Calculated properties

Cs<sub>2</sub>K<sub>3</sub>Zn<sub>5</sub>As<sub>5</sub> (Cm) / r2SCAN+rVV10 / E<sub>f</sub>: -0.57 eV/atom
Mn8Zn5Al3 (Pm-3m) / DFT (r2SCAN) / volume per atom: 14.2 A^3/atom
orthorhombic NaMnO<sub>2</sub> / r2SCAN+U / largest local moment: 3.32 μB; vs experiment: NaMnO2 (C2/m): ordered moment = 2.92 μB (for Mn, neutron powder diffraction)
Rb<sub>3</sub>Cu<sub>3</sub>P<sub>2</sub> (R-3m) / hybrid DFT (HSE06) / calculated lowest direct bandgap: 2.10 eV